{"formula": "CsLi₂TaS₄", "sg": "I4̄2m, tetragonal", "xc": "GGA-PBEsol", "bulk modulus [GPa]": 26}
{"formula": "Ge₃SeTe₂", "sg": "P3m1, trigonal", "xc": "r²SCAN", "lowest Γ-point phonon frequency excluding acoustic modes (imaginary reported as negative) [1/cm]": 47.42}
{"formula": "Au₃Co₂NiO₆", "sg": "C2/m, monoclinic", "xc": "r²SCAN+rVV10", "remark": "not the ground state", "magnetic moment [μ_B/atom]": 0.10}
{"formula": "ordered Hf₀.₅Ti₀.₅MoSi₂", "sg": "Pm, monoclinic", "xc": "r²SCAN", "D(E) averaged from about 0.2 eV below to about 0.2 eV above E_F [states/eV per atom]": 0.419}
{"formula": "NbAl", "sg": "P-6m2", "xc": "r²SCAN", "bulk modulus [GPa]": 148}
{"formula": "Ta₂VN₃", "sg": "P6₃/mmc, hexagonal", "xc": "r²SCAN", "crystal density [g/cm³]": 12.49, "average distance from each atom to its closest neighbor [Å]": 2.159, "lattice parameter a [Å]": 2.868, "length of lattice vector c [Å]": 16.98, "average distance from the V site to its 6 nearest neighbors [Å]": 2.102}
{"formula": "Zr2CO", "sg": "P4mm", "xc": "r²SCAN", "V/N [Å³/atom]": 12.6}
{"formula": "BaPd₂Ge", "sg": "R3̄m, rhombohedral", "xc": "HSE", "D(E) averaged from about 0.2 eV below to about 0.2 eV above E_F [states/eV per atom]": 0.519}
{"formula": "CoBiS₄", "sg": "C2/m, monoclinic", "xc": "rVV10", "bulk modulus [GPa]": 49}
{"formula": "YSF (yttrium fluorosulfide)", "sg": "P6̄m2, hexagonal", "xc": "r²SCAN", "V/N [Å³/atom]": 16.9, "experiment": "YSF (P63/mmc): volume 19.75 Å³/atom (diffraction)"}
{"formula": "beta-mercury sulfide", "sg": "F4̄3m, cubic", "case": "+1% biaxial strain in the (001) plane", "xc": "GGA-PBEsol", "lowest Γ-point phonon frequency excluding acoustic modes (imaginary reported as negative) [1/cm]": 163.8}
{"formula": "hexagonal barium bromide", "case": "+3% uniaxial strain along [1-100]", "xc": "LDA", "energy relative to the unstrained structure [meV/atom]": 3.077, "uniaxial stress (tension positive) [GPa]": 1.058}
{"formula": "V₂Ga", "sg": "I4/mmm, tetragonal", "xc": "r²SCAN", "V/N [Å³/atom]": 13.7}
{"formula": "SbTe5", "sg": "P2/m", "xc": "r²SCAN", "remark": "without LO-TO splitting", "ω_max(Γ) [1/cm]": 146}
{"formula": "HfAuAl", "sg": "P6̄m2, hexagonal", "xc": "rev-vdW-DF2", "V/N [Å³/atom]": 18.0}
{"formula": "ZrNiGeSi", "sg": "Pmn2₁, orthorhombic", "xc": "SG4", "V/N [Å³/atom]": 14.8}
{"formula": "t-selenium", "case": "+1.5% uniaxial strain along [1-100], other dimensions held", "xc": "rVV10", "remark": "doubtful: it relaxed to a cell whose proportions differ from the given one's by over 8%", "calculated electronic band gap [eV]": 0.59, "experiment": "unstrained Se (P3121): band gap 1.8 eV (298 K)"}
{"formula": "Cd₃Zn₄S₆Se", "sg": "R3m, rhombohedral", "xc": "LDA", "remark": "doubtful: it includes the strain energy of another functional's geometry", "formation energy per atom [eV/atom]": -0.75}
{"formula": "ordered Mg₀.₂₅Hg₀.₅Zn₀.₂₅S", "sg": "I4̄2m, tetragonal", "xc": "HSE", "calculated electronic band gap [eV]": 1.83}
{"formula": "TiP-type zirconium monoarsenide", "case": "at 10 GPa", "xc": "GGA-PBEsol", "e-ph resistivity at 300 K (I ∥ ab) [μΩ cm]": 22.51, "phonon resistivity ρ_ph parallel to c at T = 300 K [μΩ cm]": 31.11, "e-ph coupling constant": 0.191, "300 K electron mean free path [nm]": 11.76, "experiment": "ZrAs (P63/mmc) at ambient pressure: resistivity 393 μΩ cm (powder, 300 K, four-lead)"}
{"formula": "Rb₂LiIrBr₆", "sg": "P3̄m1, trigonal", "xc": "rev-vdW-DF2", "V/N [Å³/atom]": 29.7}
{"formula": "GaPO₄ (gallium phosphate)", "sg": "I4̄, tetragonal", "xc": "LDA", "V/N [Å³/atom]": 14.4, "experiment": "GaPO4 (P3121): volume 12.74 Å³/atom (293 K, diffraction)"}
{"formula": "Pb₂MgS₃", "sg": "P3̄m1, trigonal", "xc": "r²SCAN", "crystal density [g/cm³]": 6.275, "average distance from each atom to its closest neighbor [Å]": 2.822, "lattice parameter a [Å]": 4.022, "length of lattice vector c [Å]": 10.10, "average distance from the Mg site to its 6 nearest neighbors [Å]": 2.701}
{"formula": "KAsF4", "sg": "C2", "case": "+0.75% biaxial strain in the (001) plane", "xc": "r²SCAN", "calculated min. direct gap [eV]": 5.401}